DFT results

* MnLi2N2 in P-3m1, uniaxially strained by -1.5% along [1-100]: DFT-HSE06 computed band gap 1.95 eV
* Ni3Sn2 in Pnma, -1% biaxial strain in the (001) plane: DFT-PBEsol longest distance from Ni to its first shell of neighbours 2.874 Å, strain normal to the (001) plane 0.868 %
* SnSe2, sheet, on the lattice of SnS2: HSEsol computed smallest direct gap 1.806 eV
* VN in P4/nmm, P = 8 GPa: DFT-PBE density of states at the Fermi level 0.769 states/eV per atom, mean Fermi velocity 4.501 10⁵ m/s
* Ga6PN5 in P31m, +1% equibiaxial strain in (0001): DFT-PBEsol computed smallest direct gap 1.252 eV
* CaSO4 in F-43m, uniaxially strained by +0.5% along [001]: DFT-PBEsol (remark: doubtful: differences from other cells or methods may come from unequal k-meshes, smearings or other settings; without LO-TO splitting) top optical phonon 1082 cm-1; vs expt.: unstrained CaSO4 (Cmcm): highest zone-centre phonon 1160 cm⁻¹ (Raman)
* β-Si3N4 in P63/m, +1% biaxial strain in the (0001) plane, other dimensions held: HSE06@PBE computed band gap 5.87 eV; vs expt.: unstrained Si3N4 (amorphous): band gap 4.8 eV (photoelectron spectroscopy)
* SnCoCu2S4 in Fmm2, uniaxially strained by +3% along [010]: PBE0 largest spin moment on one atom 2.417 μB
* Sr2GeMnO6 in P-3m1: DFT-PBE (remark: not the ground state) computed band gap 1.70 eV
* Na5H7Se4O18 in P-1, +2.4% biaxial strain in the (010) plane: PET-OMat-S+D3(BJ) (machine-learned potential) energy relative to the unstrained cell 2.385 meV/atom, mean in-plane stress, positive in tension 1.225 GPa
* TiPbO3 in Pm-3m, cell parameters taken from PbZrO3: DFT-r2SCAN (remark: doubtful) hole mass (harmonic mean over directions) 1.723 m_e
* ordered HfS0.25Se1.75 in Cm, +2.4% equibiaxial strain in (100): PBE0@PBE computed smallest direct gap 1.952 eV